Calculated properties

fcc metallic silver; r²SCAN; electron-phonon resistivity at 300 K: 2 μΩ cm; vs observed: resistivity = 1.6 μΩ cm (fcc, 293 K)
trigonal WMoCAl in P3m1, on the lattice of WMoCSi; r²SCAN; electron-phonon resistivity at 300 K: 35 μΩ cm
AlB2-type zirconium boride in P6/mmm; r²SCAN; electron-phonon resistivity at 300 K: 5 μΩ cm; vs observed: resistivity = 10 μΩ cm (AlB2-type hexagonal, ceramic, 300 K, four-probe ac resistivity)
cubic W3Ag in Pm-3m; PBEsol; electron-phonon resistivity at 300 K: 12 μΩ cm
cubic NbWMo2 in Fm-3m; PBEsol (remark: doubtful); electron-phonon resistivity at 300 K: 5 μΩ cm
cubic SrPt2 in Fd-3m; r²SCAN; electron-phonon resistivity at 300 K: 27 μΩ cm
alpha-wolfram, -1% biaxial strain in the (001) plane; r²SCAN; electron-phonon resistivity at 300 K: 5 μΩ cm; vs observed: unstrained W (bcc, Im-3m): resistivity = 5.6 μΩ cm
Li in Im-3m, -0.8% biaxial strain in the (001) plane; r²SCAN; electron-phonon resistivity at 300 K: 10 μΩ cm; vs observed: unstrained Li (Im-3m): resistivity = 9.28 μΩ cm (polycrystal, 293 K, handbook value)
tetragonal W2Mo in I4/mmm; PBEsol; electron-phonon resistivity at 300 K: 6 μΩ cm
CdI2-type palladium ditelluride; r²SCAN; electron-phonon resistivity at 300 K: 24 μΩ cm; vs observed: resistivity = 60 μΩ cm (CdI2 type, ceramic, 300 K, electrical resistivity)
rhombohedral Li3Al2 in R-3m, on the lattice of Li3In2; PBEsol; electron-phonon resistivity at 300 K: 18 μΩ cm
CrB-type molybdenum monoboride; PBEsol; electron-phonon resistivity at 300 K: 13 μΩ cm; vs observed: resistivity = 25 μΩ cm (β, rhombic)
hexagonal close-packed yttrium; PBEsol; electron-phonon resistivity at 300 K: 50 μΩ cm; vs observed: resistivity = 59.6 μΩ cm (hcp, 298 K)
trigonal NiCuAl in P3m1; PBEsol; electron-phonon resistivity at 300 K: 8 μΩ cm
hexagonal tantalum monophosphide in P6_3/mmc; r²SCAN; electron-phonon resistivity at 300 K: 34 μΩ cm; vs observed: TaP (I41md): resistivity = 77.98 μΩ cm (single crystal, in the basal plane, 300 K, dc transport in a PPMS)
tetragonal HfTaC2 in P4/mmm; PBEsol; electron-phonon resistivity at 300 K: 15 μΩ cm
TaVN in P3m1; r²SCAN; electron-phonon resistivity at 300 K: 18 μΩ cm
hexagonal Nb2MoCN2 in P-6m2; PBEsol; electron-phonon resistivity at 300 K: 31 μΩ cm
hexagonal close-packed zinc metal; PBEsol; electron-phonon resistivity at 300 K: 5 μΩ cm; vs observed: resistivity = 5.9 μΩ cm (polycrystal, 293 K, handbook value)
beta1-trinickel silicide, -2.4% uniaxial strain along [110], other dimensions held; PBEsol (remark: doubtful); electron-phonon resistivity at 300 K: 32 μΩ cm; vs observed: unstrained Ni3Si (Pm-3m): resistivity = 93 μΩ cm (293 K)
Ti2InC in P63/mmc, at 5 GPa; PBEsol; electron-phonon resistivity at 300 K: 11 μΩ cm; vs observed: Ti2InC (P63/mmc) at ambient pressure: resistivity = 20 μΩ cm (polycrystal, 295 K)
tetragonal HfNbN in P4/nmm, on the lattice of TaNbN; PBEsol; electron-phonon resistivity at 300 K: 57 μΩ cm
trigonal RuAgRh2 in P3m1; PBEsol; electron-phonon resistivity at 300 K: 19 μΩ cm
trigonal TiNbN in P3m1; PBEsol; electron-phonon resistivity at 300 K: 36 μΩ cm